Computed values

KLiSO4 in P31c, Na_Li defect, on 1 of 6 sublattice sites
functional: hybrid DFT (HSE06)
calculated largest energy gap near the Fermi level: 7.047 eV
calculated HOMO-LUMO energy gap ΔEHL: 7.047 eV

paraelectric SbSI, Hg_Sb defect, on 1 of 8 sublattice sites
functional: r²SCAN+D3(BJ)
calculated largest energy gap near the Fermi level: 1.482 eV
calculated HOMO-LUMO energy gap ΔEHL: 0.000 eV
measured: undoped SbSI (paraelectric orthorhombic Pnma): band gap = 1.89 eV (single crystal, 300 K, optical absorption spectroscopy)